DFT results

Cu<sub>2</sub>Ag<sub>3</sub> (P4/nmm, tetragonal) by r2SCAN meta-GGA → formation energy 0.0 eV/atom
brannerite-type MgV<sub>2</sub>O<sub>6</sub>, temperature: 300 by r²SCAN+U → lattice thermal conductivity along c at 300 K by the Boltzmann equation in r2SCAN+U 4.42 W/(m K)
Pd<sub>2</sub>Au<sub>3</sub>In<sub>3</sub> (Pbam, orthorhombic), (010)-oriented surface by r²SCAN+rVV10 → surface energy 1.2 J/m2
Mg<sub>4</sub>ZnSe<sub>5</sub> (R3m, rhombohedral) by HSEsol → electronic permittivity 4.63, lowest optical vibration at Γ 33 cm⁻¹, highest vibration at Γ, with the longitudinal shift 348 cm⁻¹
CaTm<sub>2</sub>O<sub>4</sub> (Pnma, orthorhombic) by r2SCAN meta-GGA → electronic permittivity 3.87, lowest optical vibration at Γ 42 cm⁻¹, highest vibration at Γ, with the longitudinal shift 672 cm⁻¹, mean frequency of the polar vibrations 74 cm⁻¹
Zr4AuIn3 (P4/mmm), (102) surface by r²SCAN+rVV10 → surface energy 1.8 J/m2
Ba<sub>3</sub>Ca<sub>2</sub>Si<sub>2</sub>N<sub>6</sub> (C2/c, monoclinic) by HSE06 hybrid DFT → lattice thermal conductivity along a at 300 K by the Boltzmann equation in HSE06 2.74 W/(m K), lattice thermal conductivity along b at 300 K by the Boltzmann equation in HSE06 2.45 W/(m K), lattice thermal conductivity along c at 300 K by the Boltzmann equation in HSE06 2.38 W/(m K), free path beyond which half of the heat is carried at 300 K by the Boltzmann equation in HSE06 24.8 nm, mean lattice thermal conductivity with one isotope of each element at 300 K by the Boltzmann equation in HSE06 2.52 W/(m K), share of the heat-carrying phonons' scattering that is by four-phonon collisions at 300 K by the Boltzmann equation in HSE06 6.8 %
GeTe<sub>3</sub> (P2<sub>1</sub>/c, monoclinic) by HSEsol → formation energy 0.0 eV/atom
BiGeTe<sub>3</sub> (P-31m, trigonal) by HSE06 hybrid DFT → calculated band gap 0.8 eV
Nb2CuSi2 (C2/m) by r²SCAN+rVV10 → bulk modulus 201 GPa
Ca<sub>2</sub>V<sub>2</sub>O<sub>7</sub> (P-1, triclinic) by Boltzmann equation in r²SCAN → share of the lattice thermal conductivity that is tunnelling between modes at 300 K by the Boltzmann equation in r2SCAN 23.40 %, ratio of the best direction's lattice thermal conductivity to the worst's at 300 K by the Boltzmann equation in r2SCAN 1.52, lattice thermal conductivity in its worst direction at 300 K by the Boltzmann equation in r2SCAN 2.03 W/(m K), mean width of the phonons, as a share of their frequency, at 300 K by the Boltzmann equation in r2SCAN 3.33 %, mean lattice thermal conductivity in r2SCAN at 300 K 2.4 W/(m K)
tetragonal CoSe by r²SCAN, with independent particles → film's extinction coefficient k at 365 nm 1.58, film's refractive index n at 365 nm 1.96
La<sub>3</sub>InTe<sub>6</sub> (P2<sub>1</sub>2<sub>1</sub>2, orthorhombic) by r²SCAN+rVV10 → volume 33 Å³/atom
ilmenite-type MnGeO<sub>3</sub> (R-3, rhombohedral) by r²SCAN+U → volume 10 Å³/atom [lab value: MnGeO3 (Pbca): volume = 12.07 Å³/atom (diffraction)]
Mg<sub>2</sub>GaAsN<sub>4</sub> (Pmn2<sub>1</sub>, orthorhombic) by HSE06 hybrid DFT → lattice thermal conductivity in its best direction at 300 K by the Boltzmann equation in HSE06 68.55 W/(m K)
TaRu<sub>3</sub> (Pm-3m, cubic) by r2SCAN meta-GGA → calculated band gap 0.0 eV
YPt<sub>7</sub>Si<sub>2</sub> (I4/mmm, tetragonal) by the bands' velocities (r²SCAN, with PBEsol's spin-orbit correction) → plasma energy in r2SCAN 3.91 eV
ZnIn2SnSb4 (I-42m) by HSE06+D3 → formation energy -0.1 eV/atom
MgCrO<sub>4</sub> (C2/m, monoclinic) by HSE06 hybrid DFT → magnetic moment 0.0 μB/atom
LaAl<sub>5</sub> (P6/mmm, hexagonal) by r2SCAN meta-GGA → shear modulus 37 GPa, Young's modulus 95 GPa
Zn<sub>2</sub>Ge<sub>3</sub>O<sub>8</sub> (P4<sub>3</sub>32, cubic) by r2SCAN meta-GGA → density 5.71 g/cm³, energy above competing phases 5 meV/atom, cohesive energy 4.65 eV/atom [lab value: density = 5.72 g/cm³ (ordered spinel, X-ray density)]
Mn2Pd3 (I4/mmm) by r2SCAN meta-GGA → magnetic moment 0.0 μB/atom
Ca3Ga4O9 (Cmm2) by r²SCAN+rVV10 → static dielectric constant 10
Sc<sub>3</sub>Ir<sub>2</sub> (I4/mmm, tetragonal) by r²SCAN+rVV10 → volume 19 Å³/atom